DFT results

Pd2ZrBaSb2 (No. 164), (11-20)-oriented surface, 4.6 Å thick layer by PBEsol → surface energy 1.0 J/m²
enargite-type Cu3SbS4, Si-on-Sb substitution, sublattice concentration 1/4 by r2SCAN+SOC → density of states within about 0.4 eV of the Fermi level 0.309 states/eV per atom
LaIrZn (P31m), Al substituting for Zn, 1 in 9 by vdW-DF (remark: doubtful: it includes the strain energy of another functional's geometry) → substitution energy -0.6 eV
lead(II) iodide (PbI2) (No. 36) by rVV10 → volume 43 Å³ per atom [experiment: PbI2 (R-3m): volume = 41.84 Å³/atom (diffraction)]
Y2TeSe (No. 99), (110)-oriented surface, 11.6 Å thick layer by WC → theoretical band gap 0.0 eV
AlAuCa (No. 189) by LDA → density of states within about 0.2 eV of the Fermi level 0.558 states/eV per atom
AgCo2Ru (No. 156), (11-20)-oriented surface, 3.9 Å thick layer by LDA → work function 4.3 eV
La2HfZrPt2 (Ibam), (001) surface, 9.3 Å film by PBEsol → surface energy 1.4 J/m²
NiSrGeN (No. 129), (100)-oriented surface, 3.8 Å thick layer by PBEsol (remark: doubtful) → density of states within about 0.2 eV of the Fermi level 0.422 states/eV per atom
FeTaSi (No. 62), (100)-oriented surface, 9.2 Å thick layer by r2SCAN+rVV10 (remark: doubtful: it includes the strain energy of another functional's geometry) → surface energy 3.4 J/m²
IrV7 (No. 139), neutral Ir vacancy defect, supercell size: 32 atoms, chemical potential limit: V-rich by r2SCAN+rVV10+SOC (remark: doubtful: it includes the strain energy of another functional's geometry) → defect formation energy 3.3 eV
InCu (No. 12) by r2SCAN+SOC → density of states within about 0.4 eV of the Fermi level 0.227 states/eV per atom